DFT results

Task: estimate the r²SCAN result for HfSSe (space group P3m1).
Answer: calculated energy band gap 0.9 eV

Q: What does PBE give for Mg₈Se₂Te₃S₃ (space group Pm)?
A: The calculated energy band gap is 1.7 eV.

Q: What does HSE06 give for SnCs₂Br₃I₃ (space group Fmm2) (under biaxial strain of +0.75% in the (001) plane)?
A: The calculated energy band gap is 1.4 eV.
In the lab, unstrained SnCs2Br3I3 (cubic, Fm-3m) shows a band gap of 1.43 eV.

Task: estimate the LDA result for Bi₅SbSe₂Te₇ (space group P3m1) (remark: doubtful: the gap is so narrow that the bands may be crossed or inverted).
Answer: calculated energy band gap 0.1 eV

Q: What does LDA give for an ultrathin sheet of WSeTe (in-plane εxx = εyy = +0.5%)?
A: The calculated energy band gap is 1.5 eV.

Task: estimate the PBEsol result for GaSbAs2 (space group R3m) (on the lattice of GaAlAs2).
Answer: calculated energy band gap 0.0 eV

Task: estimate the r2SCAN+rVV10 result for Na2CoSnO4 (space group C2/m) (-1% biaxial strain in the (001) plane).
Answer: calculated energy band gap 1.3 eV

Task: estimate the PBE0@PBE result for ordered ZrBr₂.₅Cl₁.₅ (space group P1) (under biaxial strain of +1.2% in the (010) plane).
Answer: calculated energy band gap 5.0 eV

Task: estimate the TPSS result for ordered Mg₀.₅Zn₀.₅O (space group Cm) (under uniaxial strain of +2.4% in the [010] direction).
Answer: calculated energy band gap 1.9 eV
In the lab, Mg0.5Zn0.5O (alloy) shows a band gap of 4.5 eV (film, metastable solid solution).

Q: What does r2SCAN+rVV10 give for SnHfO₄ (space group P-4m2) (P = 15 GPa)?
A: The calculated energy band gap is 2.8 eV.

Q: What does GW (G₀W₀@PBE) give for TiSrO₃ (space group Amm2)?
A: The calculated energy band gap is 3.6 eV.
As measured, TiSrO3 (Pm-3m) has a band gap of 3.2 eV (powder, photoelectrochemical photocurrent spectrum).

Q: What does rev-vdW-DF2 give for LuH₂ (space group Fm-3m) (using the LaH₂ cell parameters)?
A: The calculated energy band gap is 0.0 eV.
In experiments on unstrained LuH2 (cubic fluorite, Fm-3m), the band gap is 0 eV (metallic, no gap).

Q: What does PBE+D3(BJ) give for GaBAsSb (space group Pmm2)?
A: The calculated energy band gap is 0.0 eV.

Task: estimate the HSE06@PBE result for an ultrathin sheet of ZrHf₂S₆ (in-plane εxx = εyy = -1%).
Answer: calculated energy band gap 1.9 eV

Q: What does HSE06 give for Mo₂Ti₂S₃Se₅ (space group P3m1) (using the W₂Mo₂S₃Se₅ cell parameters)?
A: The calculated energy band gap is 0.0 eV.

Task: estimate the PBE0@PBE result for ordered W₀.₇₅Mo₀.₂₅Se₂ (space group P-6m2).
Answer: calculated energy band gap 2.1 eV